EAM (force field) run on Fe5Pt6Ni [Cmmm] finished: V/N = 12.8 A^3/atom
PET-OMat-S (machine-learned potential) run on Sc3SiS2 [#71] finished: V/N = 18.7 A^3/atom
LDA run on plutonium monoantimonide (PuSb) [#194] finished: V/N = 28.8 A^3/atom [measured: PuSb (Fm-3m): volume = 30.39 Å³/atom (diffraction)]
GGA-PBEsol run on cupric oxide (CuO) [#160] finished: V/N = 11.0 A^3/atom [measured: CuO (C2/c): volume = 10.13 Å³/atom (diffraction)]
PET-OMat-S (machine-learned potential) run on NiVO4 [#13], pressurized to 1.5 GPa finished: V/N = 10.1 A^3/atom
GGA-PBEsol run on TaNb3AsP3 [#8], pressurized to 20 GPa finished: V/N = 14.6 A^3/atom
rigid-ion Morse (force field) run on Sr4Zr3O10 [#139] finished: V/N = 15.0 A^3/atom
LDA run on MgZn2O3 [#119], under biaxial strain of +2% in the (110) plane finished: V/N = 11.7 A^3/atom
BLYP run on Mg4SSe2Te [#39] finished: V/N = 28.4 A^3/atom
Stillinger-Weber (force field) run on Cd2Zn3S2Se3 [#44] finished: V/N = 23.4 A^3/atom
HSE12 run on YTi2Ir2 [I4/mmm] finished: V/N = 19.0 A^3/atom
TPSS run on MnIrCoGe [F-43m] finished: V/N = 13.0 A^3/atom
PET-OMAD-S (machine-learned potential) run on Zr3GeP [P-1] finished: V/N = 19.7 A^3/atom
LDA run on In3S4 [#227] finished: V/N = 23.1 A^3/atom [measured: volume = 22.02 Å³/atom (diffraction)]
PET-OMat-S (machine-learned potential) run on InAl3N3Sb [#8] finished: V/N = 16.0 A^3/atom
r²SCAN+D3(BJ)+SOC run on stannite-type Cu2HgGeS4, +1% axial strain in the [100] direction finished: V/N = 19.5 A^3/atom [measured: unstrained Cu2HgGeS4 (I-42m): volume = 19.84 Å³/atom (diffraction)]
rSCAN run on HfRu2Cu [#123] finished: V/N = 14.5 A^3/atom
GAM run on Sr2Zn2InGa5 [#5] finished: V/N = 22.9 A^3/atom
r²SCAN run on kyanite (Al2SiO5) [P-1], +2% biaxial strain in the (001) plane finished: V/N = 9.4 A^3/atom [measured: unstrained Al2SiO5 (P-1): volume = 9.19 Å³/atom (diffraction)]
r²SCAN+D3(BJ) run on carbon ditelluride (CTe2) [#136] finished: V/N = 36.5 A^3/atom
MACE-MPA-0 (machine-learned potential) run on digadolinium carbide (Gd2C) [#166], -1% axial strain in the [0001] direction finished: V/N = 23.5 A^3/atom
rSCAN run on zirconium digermanide (ZrGe2) [#129] finished: V/N = 19.0 A^3/atom [measured: ZrGe2 (Cmcm): volume = 17.78 Å³/atom (diffraction)]
optB88-vdW run on SrAg2S2 [#139] finished: V/N = 21.9 A^3/atom
PET-OMat-S (machine-learned potential) run on LaAg4Al3 [#166] finished: V/N = 20.0 A^3/atom
HSE06+D3 run on C7H4BrNO [#4], pressurized to 1 GPa finished: V/N = 11.1 A^3/atom [measured: C7H4BrNO (P21) at ambient pressure: volume = 11.71 Å³/atom (100 K, diffraction)]
rev-vdW-DF2 run on TiSnPtSe6 [#149], pressurized to 8 GPa finished: V/N = 20.4 A^3/atom
MACE-MPA-0 (machine-learned potential) run on Co3Cu3Sn2 [#47], -1% axial strain in the [010] direction finished: V/N = 13.5 A^3/atom
HSE run on In3AlNAs3 [P3m1], +1.2% biaxial strain in the (0001) plane finished: V/N = 24.0 A^3/atom
GGA-PBEsol run on BaMg2Pd [#63] finished: V/N = 26.1 A^3/atom
GGA-PBEsol run on CaNi2Pd2Ga6 [#38] finished: V/N = 15.6 A^3/atom
PET-OMAD-S+D3(BJ) (machine-learned potential) run on Sr3Ca3As4P2 [P-62m] finished: V/N = 25.8 A^3/atom
GGA-PBEsol run on CsNaOsO4 [#82] finished: V/N = 23.0 A^3/atom